{"formula": "Sc2BiSbO8", "sg": "Cmmm, No. 65", "xc": "mTASK", "electron effective mass [m_e]": 0.36}
{"formula": "CoNiAl intermetallic", "sg": "P3m1, No. 156", "xc": "r²SCAN", "magnetic moment [μB/atom]": 0.77}
{"formula": "WFe3 intermetallic", "sg": "P4/mmm, No. 123", "xc": "TPSS", "theoretical band gap [eV]": 0.00}
{"formula": "LaNiO6Br", "sg": "P312, No. 149", "xc": "LDA+U", "remark": "not the ground state", "magnetic moment [μB/atom]": 0.22}
{"formula": "cobalt tin chloride CoSnCl6", "sg": "R-3, No. 148", "xc": "N12", "largest spin moment on one atom [μB]": 2.371}
{"formula": "Sr10N4SeS3", "sg": "P1, No. 1", "case": "-3% biaxial strain in the (010) plane", "xc": "rev-vdW-DF2", "electron effective mass [m_e]": 0.28}
{"formula": "rock-salt yttrium nitride", "case": "+1.5% uniaxial strain along [001]", "xc": "GW (G0W0 from HSE06)", "theoretical band gap [eV]": 1.13, "measured": "unstrained YN (Fm-3m): band gap = 1.5 eV"}
{"formula": "langasite-type La3Ga5SnO14", "case": "-2% biaxial strain in the (0001) plane", "xc": "HSE", "volume [Å³/atom]": 13.0, "measured": "unstrained La3Ga5SnO14 (P321): volume = 13.19 Å³/atom (diffraction)"}